Calculated properties

ordered Ba₀.₅Ca₀.₅MoO₄ (I4̄, no. 82) by HSE06 hybrid DFT (remark: doubtful) → hole mass (harmonic mean over directions) 2.551 m_e
Hf₂MnNi (Immm, no. 71) by MACE-MPA-0 (machine-learned potential) → volume 16 Å³ per atom
HgYAuGa (F4̄3m, no. 216) by WC → volume 20 Å³ per atom
ZnO (zinc monoxide) (F4̄3m, no. 216), (110)-plane biaxial strain: +0.8% by GGA-PBEsol → volume 12 Å³ per atom; vs lab value: unstrained ZnO (P63mc): volume = 11.90 Å³/atom (298 K, diffraction)
LaZn₂P₂ (I4/mmm, no. 139), in the LaCu₂P₂ lattice by SCAN → density of states within about 0.2 eV of the Fermi level 0.303 states/eV per atom
LaBiRuAlO₆ (R3, no. 146), under 3 GPa by BEEF-vdW → volume 12 Å³ per atom
In₂BAs₂Sb (Imm2, no. 44) by PET-OMat-S+D3(BJ) (machine-learned potential) → volume 24 Å³ per atom
SnPt₃S₈ (P3̄m1, no. 164) by rVV10 (remark: doubtful: the gap is so narrow that the bands may be inverted) → hole mass (harmonic mean over directions) 1.328 m_e
InB₄As₂P₃ (R3m, no. 160) by r2SCAN meta-GGA → density of states within about 0.2 eV of the Fermi level 0.170 states/eV per atom
ZrGeO₄ (zirconium orthogermanate) (Cmmm, no. 65), (001)-plane biaxial strain: -1.5% by MACE-MPA-0 (machine-learned potential) → energy relative to the unstrained cell 5.055 meV/atom, mean in-plane stress, positive in tension -4.739 GPa
SiGe (P-4m2), +3% uniaxial strain along [100] by r2SCAN meta-GGA → energy relative to the unstrained cell 8.820 meV/atom, uniaxial stress, positive in tension 4.443 GPa
β-gallium monoselenide (P6₃/mmc, no. 194), +1.5% [11̄00] uniaxial strain by DFT-LDA → energy relative to the unstrained cell 1.380 meV/atom, uniaxial stress, positive in tension 1.347 GPa
CuZr₂Sb₃ (P4̄m2, no. 115) by WC → density of states within about 0.2 eV of the Fermi level 0.574 states/eV per atom
ordered Cd₀.₅Mg₀.₅Se₀.₂₅Te₀.₇₅ (R3m, no. 160) by PET-OMAD-S (machine-learned potential) → shear modulus (Hill average) 12.42 GPa, Young's modulus (Hill average) 33.69 GPa, elastic constant C11 60.01 GPa, elastic constant C12 31.02 GPa, elastic constant C13 27.08 GPa, elastic constant C33 61.80 GPa
Hf₃Co₄Zn (R3̄m, no. 166) by r2SCAN+rVV10 → density of states within about 0.2 eV of the Fermi level 0.347 states/eV per atom, spin polarisation near the Fermi level 54.73 %, largest spin moment on one atom 1.090 μB
CN (Pnnm, no. 58), +1% strain along [010], no Poisson relaxation by optB88-vdW (remark: without LO-TO splitting) → highest zone-center phonon 1297 cm⁻¹; vs lab value: unstrained CN (Pbca): highest zone-centre phonon = 2340 cm⁻¹ (20 K, Raman spectroscopy)